In experiments on unstrained AlNbO4 (C2/m), the thermal conductivity is 2 W/(m K) (polycrystal, 90.6% dense, 298 K, laser flash with DSC heat capacity). At the PBEsol level, tetragonal aluminum orthoniobate [I-4m2] ((001) biaxial strain, ε = +2%) shows a lowest optical phonon at the zone centre (negative if imaginary) of 136.0 cm⁻¹, a mean lattice thermal conductivity at 300 K of 11.54 W/(m K), a lattice thermal conductivity across the c axis at 300 K of 13.88 W/(m K), a lattice thermal conductivity along the c axis at 300 K of 6.850 W/(m K) and a mean lattice thermal conductivity at 300 K with a single isotope of each element of 11.54 W/(m K).
According to SevenNet-0 (machine-learned potential), tetragonal CdBa3N2O [P4/mmm] (remark: without LO-TO splitting) has a highest zone-center phonon frequency of 517 cm⁻¹.
According to OFR2, tetragonal Nb3Ta2Ti [P4/mmm] (under uniaxial strain of +3% in the [110] direction, other dimensions fixed) has a calculated band gap of 0.0 eV.
At the HSE06 level, cubic Ir2Si [Fm-3m] shows a density of states within about 0.2 eV of the Fermi level of 0.591 states/eV per atom, a mean Fermi velocity of 8.312 10⁵ m/s, a shear modulus (Hill average) of 50.56 GPa, a Young's modulus (Hill average) of 143.1 GPa, a Poisson's ratio (Hill average) of 0.415 and a longitudinal speed of sound in a polycrystal of 4.724 km/s.
According to optB86b-vdW, tetragonal In2Au2Lu [I4/mmm] (in the unit cell of LaAu2In2) has a density of states within about 0.2 eV of the Fermi level of 0.475 states/eV per atom.
At the PET-OMAD-S (machine-learned potential) level, orthorhombic Ca4NSbTe [Cmcm] shows a formation energy of -1.3 eV per atom.
According to r2SCAN+D3(BJ)-ATM, Sc5Al3N8 [P4mm] has a volume of 10 Å³ per atom.
At the TASK level, Sn3S5Se [Cm] (remark: doubtful) shows a hole mass (harmonic mean over directions) of 0.662 m_e.
According to PBEsol, monoclinic MgAu2SiO4 [C2/m] (remark: doubtful: the gap is so narrow that the bands may be inverted) has a hole mass (harmonic mean over directions) of 0.431 m_e.
At the PBEsol level, tetragonal GaIr2Ti [I4/mmm] shows a lowest optical phonon at the zone centre (negative if imaginary) of 117.8 cm⁻¹.
At the PET-MAD-S 1.6 (machine-learned potential) level, orthorhombic GaAl2Ag3Sc3Li3 [Imm2] ((001) biaxial strain, ε = -1%) shows a lowest optical phonon at the zone centre (negative if imaginary) of 64.28 cm⁻¹.
According to PBEsol, Ca2AgIn [P4/mmm] has a formation energy of -0.4 eV per atom.
At the HSE06 level, YNiAl5 [P4/mmm] shows a density of states within about 0.2 eV of the Fermi level of 0.268 states/eV per atom.
According to r2SCAN, AgAlSnTe2S2 [C2] has a hole mass (harmonic mean over directions) of 0.767 m_e, a highest zone-centre vibration of the computed cell of 437.2 cm⁻¹ and an energy of mixing from AgAlSnTe4 and AgAlSnS4 in the I-4 structure of 19.87 meV/atom.
At the HSE06 level, tetragonal ZnPt2Sc [I4/mmm] (ε_[100] = -1.5%, uniaxial) shows a density of states within about 0.2 eV of the Fermi level of 0.240 states/eV per atom, a mean Fermi velocity of 9.004 10⁵ m/s, an energy relative to the unstrained cell of 1.585 meV/atom and a uniaxial stress, positive in tension of -2.075 GPa.
Experiment gives unstrained Fe3Ge (Pm-3m) an ordered moment of 2.2 μB (for Fe, by magnetisation measurements). At the HSE06 level, cubic Fe3Ge [Fm-3m] (ε_[111] = +2.4%, uniaxial) shows a density of states within about 0.2 eV of the Fermi level of 0.430 states/eV per atom, a spin polarisation near the Fermi level of -49.20 %, a largest spin moment on one atom of 2.986 μB, an energy relative to the unstrained cell of -17.40 meV/atom and a uniaxial stress, positive in tension of -2.233 GPa.
According to PBEsol+DMFT, orthorhombic Co2BaAs2 [Fmmm] has a largest lasting moment of a d shell in the paramagnet of 0.286 μB, a largest instantaneous moment of a d shell of 1.449 μB and a mass enhancement of the quasiparticles of 1.412.
According to LDA, orthorhombic BiAgSF2 [Cmcm] has a volume of 18 Å³ per atom.
At the PBEsol+DMFT level, Pt4Pd6LiCu [I4/mmm] shows a calculated band gap of 0.0 eV.
According to MACE-MPA-0 (machine-learned potential), orthorhombic NbTiZrN3 [Imm2] has a lowest optical phonon at the zone centre (negative if imaginary) of 60.94 cm⁻¹.
According to HSE06+BSE, Na3TeO3F3 [R3] (at 3 GPa) has a binding energy of the lowest direct exciton of 2.328 eV and an energy of the lowest bright exciton of 3.449 eV.
At the MACE-MPA-0+D3(BJ) (machine-learned potential) level, monoclinic Sn2Zn2GeO8 [C2] shows a formation energy of -1.7 eV per atom.
At the r2SCAN level, NbPd4 [I4/m] (-0.5% biaxial strain in the (001) plane) shows a lattice constant a of 6.264 Å, a lattice constant c of 3.873 Å, a density of 11.33 g/cm³, a mean distance to the nearest neighbour of 2.758 Å, a shortest distance from Nb to its first shell of neighbours of 2.758 Å and a longest distance from Nb to its first shell of neighbours of 2.808 Å.
At the r2SCAN level, stannite ZnCu2SiTe4 ((100) plane strained biaxially by +2.4%, remaining dimensions unchanged) shows a mean distance to the nearest neighbour of 2.609 Å, a shortest distance from Te to its first shell of neighbours of 2.592 Å and a longest distance from Te to its first shell of neighbours of 2.718 Å.